Benchmark for Pd5Ga3 (Pbam)

Volume. Calculations give 15.06 Å³/atom with PET-OMat-S (machine-learned potential), 15.02 Å³/atom with PBE, 14.56 Å³/atom with r2SCAN and 14.3 Å³/atom with PBEsol. Experiment gives 14.35 Å³/atom (diffraction).